ZnAl4As4Se (R3m, #160) by DFT (r2SCAN) => average linear thermal expansion coefficient at 300 K 5.2 10⁻⁶/K, average linear CTE (300–1000 K) 5.9 10⁻⁶/K, direction-averaged linear thermal expansivity at 300 K from a full quasi-harmonic calculation 5.3 10⁻⁶/K, Gruneisen constant at 300 K 0.70, isochoric temperature derivative of pressure at 300 K 1.1 MPa/K, relative volume increase due to zero-point motion 0.43 % of volume
pyrite-type NiS2 (Pa-3, #205) by DFT (r2SCAN) => average linear thermal expansion coefficient at 300 K 11.4 10⁻⁶/K, average linear CTE (300–1000 K) 12.2 10⁻⁶/K, direction-averaged linear thermal expansivity at 300 K from a full quasi-harmonic calculation 11.9 10⁻⁶/K, Gruneisen constant at 300 K 1.33, isochoric temperature derivative of pressure at 300 K 3.1 MPa/K, relative volume increase due to zero-point motion 0.62 % of volume
MgNiGe (Pnma, #62) by DFT (r2SCAN) => average linear thermal expansion coefficient at 300 K 14.2 10⁻⁶/K, average linear CTE (300–1000 K) 15.0 10⁻⁶/K, direction-averaged linear thermal expansivity at 300 K from a full quasi-harmonic calculation 15.2 10⁻⁶/K, electronic component α_e of the coefficient of thermal expansion 0.1 10⁻⁶/K, Gruneisen constant at 300 K 1.69, isochoric temperature derivative of pressure at 300 K 4.4 MPa/K
Co2AlSi2 (P-3m1, #164) by DFT (r2SCAN) => average linear thermal expansion coefficient at 300 K 9.3 10⁻⁶/K, average linear CTE (300–1000 K) 10.5 10⁻⁶/K, direction-averaged linear thermal expansivity at 300 K from a full quasi-harmonic calculation 9.7 10⁻⁶/K, electronic component α_e of the coefficient of thermal expansion 0.1 10⁻⁶/K, Gruneisen constant at 300 K 1.79, isochoric temperature derivative of pressure at 300 K 5.3 MPa/K
SrGd2O4 (Pnma, #62) by DFT (r2SCAN) => average linear thermal expansion coefficient at 300 K 11.5 10⁻⁶/K, direction-averaged linear thermal expansivity at 300 K from a full quasi-harmonic calculation 11.9 10⁻⁶/K, Gruneisen constant at 300 K 1.49, isochoric temperature derivative of pressure at 300 K 3.5 MPa/K, relative volume increase due to zero-point motion 0.63 % of volume, volume V at T = 300 K 15.33 Å³ per atom; vs lab value: volume = 15.12 Å³/atom (diffraction)
Cu2HgSnTe4 (I-42m, #121) by r2SCAN+rVV10 => average linear thermal expansion coefficient at 300 K 9.4 10⁻⁶/K, average linear CTE (300–1000 K) 9.8 10⁻⁶/K, direction-averaged linear thermal expansivity at 300 K from a full quasi-harmonic calculation 10.0 10⁻⁶/K, electronic component α_e of the coefficient of thermal expansion 0.1 10⁻⁶/K, Gruneisen constant at 300 K 1.07, isochoric temperature derivative of pressure at 300 K 1.4 MPa/K
YbCd (Pm-3m) by DFT (r2SCAN) => average linear thermal expansion coefficient at 300 K 17.0 10⁻⁶/K, average linear CTE (300–1000 K) 17.4 10⁻⁶/K, direction-averaged linear thermal expansivity at 300 K from a full quasi-harmonic calculation 18.6 10⁻⁶/K, electronic component α_e of the coefficient of thermal expansion 0.2 10⁻⁶/K, Gruneisen constant at 300 K 1.36, isochoric temperature derivative of pressure at 300 K 2.2 MPa/K
GaAlN2 (P3m1) by DFT (r2SCAN) => average linear thermal expansion coefficient at 300 K 3.4 10⁻⁶/K, average linear CTE (300–1000 K) 5.0 10⁻⁶/K, direction-averaged linear thermal expansivity at 300 K from a full quasi-harmonic calculation 3.4 10⁻⁶/K, Gruneisen constant at 300 K 0.81, isochoric temperature derivative of pressure at 300 K 2.0 MPa/K, relative volume increase due to zero-point motion 0.74 % of volume
chalcopyrite CdSnAs2 (I-42d, #122) by r2SCAN+rVV10 => average linear thermal expansion coefficient at 300 K 5.2 10⁻⁶/K, average linear CTE (300–1000 K) 5.6 10⁻⁶/K, direction-averaged linear thermal expansivity at 300 K from a full quasi-harmonic calculation 5.4 10⁻⁶/K, Gruneisen constant at 300 K 0.64, isochoric temperature derivative of pressure at 300 K 0.90 MPa/K, relative volume increase due to zero-point motion 0.30 % of volume; vs lab value: linear thermal expansion coefficient = 4.7 10⁻⁶/K (300 K)
ZnS (P3m1) by DFT (r2SCAN) => average linear thermal expansion coefficient at 300 K 6.3 10⁻⁶/K, average linear CTE (300–1000 K) 7.2 10⁻⁶/K, direction-averaged linear thermal expansivity at 300 K from a full quasi-harmonic calculation 6.5 10⁻⁶/K, Gruneisen constant at 300 K 0.76, isochoric temperature derivative of pressure at 300 K 1.5 MPa/K, relative volume increase due to zero-point motion 0.52 % of volume; vs lab value: ZnS (phase not stated): linear thermal expansion coefficient = 6.8 10⁻⁶/K, Grüneisen parameter = 0.76 (298 K)
scheelite SrWO4 (I41/a, #88) by DFT (r2SCAN) => average linear thermal expansion coefficient at 300 K 11.8 10⁻⁶/K, average linear CTE (300–1000 K) 12.8 10⁻⁶/K, direction-averaged linear thermal expansivity at 300 K from a full quasi-harmonic calculation 12.5 10⁻⁶/K, Gruneisen constant at 300 K 1.17, isochoric temperature derivative of pressure at 300 K 2.5 MPa/K, relative volume increase due to zero-point motion 0.65 % of volume; vs lab value: linear thermal expansion coefficient = 8.61 10⁻⁶/K (in the basal plane, 303.15 to 773.15 K, dilatometry along a)
Zn3(BO3)(PO4) (Cm, #8) by DFT (r2SCAN) => average linear thermal expansion coefficient at 300 K 6.2 10⁻⁶/K, average linear CTE (300–1000 K) 7.5 10⁻⁶/K, direction-averaged linear thermal expansivity at 300 K from a full quasi-harmonic calculation 6.4 10⁻⁶/K, Gruneisen constant at 300 K 0.74, isochoric temperature derivative of pressure at 300 K 1.9 MPa/K, relative volume increase due to zero-point motion 0.73 % of volume